We ran r²SCAN on Mn2Ge (P63/mmc) (+3% shear strain between [0001] and [11-20]) (remark: without LO-TO splitting) and found that its highest optical phonon frequency at Γ is 278 cm^-1.
We ran MACE-MPA-0 (machine-learned potential) on HfZrSn2S8 (C2/m) and found that its lowest zone-centre optic mode frequency (negative when imaginary) is 48.41 cm^-1.
When CuScS2 (I-42d) is calculated with HSE, the computed E_gap is 2.19 eV. Experimentally, CuScS2 (P3m1) has a band gap of 2.05 eV (powder, diffuse reflection spectroscopy).
When Al3InSb4 (Pmm2, No. 25) (+1.6% axial strain along [100] at fixed cross-section) is calculated with r²SCAN, the lowest zone-centre optic mode frequency (negative when imaginary) is 49.73 cm^-1, the average electronic part of the relative permittivity is 11.27 and the polarization-averaged long-wavelength refractive index is 3.357.
When Bi2Mg2Sr (I4/mmm, No. 139) is calculated with HSE, the computed E_gap is 0.42 eV.
We ran rev-vdW-DF2 on Ga3Sc2La (P4/mmm, No. 123) (+1.6% (001) biaxial strain) and found that its volume is 21.2 Å3/atom.
When GaBr2I (C2/m, No. 12) is calculated with r²SCAN (remark: doubtful: it includes the strain energy of another functional's geometry), the formation energy per atom is -0.43 eV per atom.
When L12 Ni3Pt is calculated with MEAM (force field), the lowest zone-centre optic mode frequency (negative when imaginary) is 161.1 cm^-1.
When Si2SnGe (Cc, No. 9) is calculated with GFN1-xTB (tight binding), the volume is 24.6 Å3/atom.
When GaInSTe2 (Cc, No. 9) (-1% (001) biaxial strain) is calculated with GGA-PBEsol, the computed E_gap is 1.12 eV.
When Ba3Mg2CdO6 (C2) is calculated with optPBE-vdW, the volume is 18.2 Å3/atom.
We ran mBJ on CaB2SiO6 (R-3, No. 148) (-1% (11-20) biaxial strain) and found that its computed E_gap is 8.33 eV.
When Zr4GeSi (I422) is calculated with GGA-PBEsol, the lowest zone-centre optic mode frequency (negative when imaginary) is 137.5 cm^-1, the basal-plane ρ_e-ph at 300 K is 30.08 μΩ cm, the c-axis resistivity due to electron-phonon scattering at 300 K is 11.96 μΩ cm, the electron-phonon coupling strength λ is 0.199 and the mean free path of electrons at 300 K is 9.214 nm.
We ran HSE on SrO2 (C2/c, No. 15) and found that its unit-cell parameter a is 7.145 Å, its b is 3.866 Å, its unit-cell edge length c is 7.430 Å, its volumetric mass density is 4.372 g/cm3, its average nearest-neighbor distance is 1.826 Å and its average distance from Sr to its 8 nearest neighbors is 2.558 Å. As measured, SrO2 (tetragonal, I4/mmm) has a density of 4.7 g/cm³.
We ran GW (G₀W₀@r²SCAN) on GaAl3InCuO8 (R3m, No. 160) (remark: doubtful: a single step from semilocal orbitals may not be sound here) and found that its computed E_gap is 1.14 eV.
We ran HSE on ZnLaSi (P6_3/mmc, No. 194) and found that its volume is 22.6 Å3/atom.